First-principles data

Compound  Symmetry  Method  Result  experimental value
double perovskite La2ZnTiO6  -  HSE  theoretical E_g^dir 4.69 eV; theoretical band gap in the presence of spin-orbit coupling 4.68 eV  band gap 3.9 eV (powder, diffuse reflectance)
BiGeSe2I  C2/m  HSE  theoretical E_g^dir 1.43 eV  -